Simulation summary

tetragonal KLaTi₂O₆ (P4/mmm) / PET-OMAD-S (machine-learned potential) / volume 11.9 Å³/atom
orthorhombic MoPAs (Cmc2₁) / r2SCAN meta-GGA / longest distance from P to its first shell of neighbours 2.493 Å
tetragonal KLaHf₂O₆ (P4/mmm) / GGA-PBEsol / electron effective mass 0.56 m_e
hexagonal Rb₄PCl (P6̄m2) / PET-MAD-S 1.6 (machine-learned potential) / shear modulus (Hill average) 4.37 GPa / Young's modulus (Hill average) 11.82 GPa / elastic constant C11 25.35 GPa / elastic constant C12 22.52 GPa / elastic constant C13 4.27 GPa / elastic constant C33 17.96 GPa
monoclinic AuCu₃Sn₄ (P2/m) / GGA-PBEsol / shortest distance from Au to its first shell of neighbours 2.568 Å / longest distance from Au to its first shell of neighbours 2.811 Å
hexagonal WMoO₄ (P6̄m2) / DFT-LDA / electron effective mass 0.63 m_e
zinc blende gallium nitride (F4̄3m) / GGA-PBE / volume 11.8 Å³/atom [experiment: GaN (P63mc): volume = 11.52 Å³/atom (diffraction)]
trigonal VCo₂ (P3̄m1) / LAK / density of states at the Fermi level 0.868 states/eV per atom / mean Fermi velocity 3.421 10⁵ m/s / spin polarisation near the Fermi level -8.47 % / largest spin moment on one atom 1.746 μB
HfVO4 (Cmmm), +1.6% uniaxial strain along [100], other dimensions held / GGA-PBE / density of states within about 0.2 eV of the Fermi level 0.551 states/eV per atom / spin polarisation near the Fermi level 100 % / largest spin moment on one atom 1.056 μB / energy relative to the unstrained cell 4.019 meV/atom / uniaxial stress, positive in tension 6.316 GPa
rhombohedral Sn₃SiO₈ (R3̄), under uniaxial strain of +3% in the [112̄0] direction / MACE-MPA-0 (machine-learned potential) / energy relative to the unstrained cell 8.404 meV/atom / uniaxial stress, positive in tension 8.452 GPa
monoclinic In₅S₅Cl (P2₁/m), +0.75% biaxial strain parallel to (001) / GGA-PBE (remark: doubtful: the k-points may have missed a band edge, or a crossing of bands) / electron effective mass 0.47 m_e
tetragonal NbCo₂Pt (P4/mmm), under uniaxial strain of -1% in the [110] direction / GGA-PBEsol / density of states within about 0.2 eV of the Fermi level 0.541 states/eV per atom / mean Fermi velocity 3.054 10⁵ m/s / spin polarisation near the Fermi level -32.77 % / largest spin moment on one atom 0.452 μB / energy relative to the unstrained cell 1.686 meV/atom / uniaxial stress, positive in tension -4.087 GPa
Cu3Au-type Pt₃Pb / r2SCAN meta-GGA / volume 17.2 Å³/atom [experiment: volume = 16.71 Å³/atom (diffraction)]
4H-silicon carbide, +1.6% biaxial strain parallel to (0001) / Tersoff (force field) / energy relative to the unstrained cell 9.476 meV/atom / mean in-plane stress, positive in tension 9.121 GPa
CoNi7Si4 (P-3m1), at 10 GPa / GFN1-xTB (tight binding) / volume 11.3 Å³/atom
orthorhombic Ta₂W₃Ge₂Si₈ (Fmm2) / r²SCAN+SOC / computed band gap 0.00 eV